Computed values

Formula; Symmetry; System; Theory; Electrical resistivity at 300 K [uOhm cm]; measured
CsCl-type PdCa; Pm-3m; -; r²SCAN; 7.3; -
tetragonal Pt2Si; -; +1% biaxial strain in the (001) plane, other dimensions held; GGA-PBEsol; 4.6; Pt2Si (I4/mmm): resistivity = 35.2 μΩ cm (film, 295 K, four-point probe)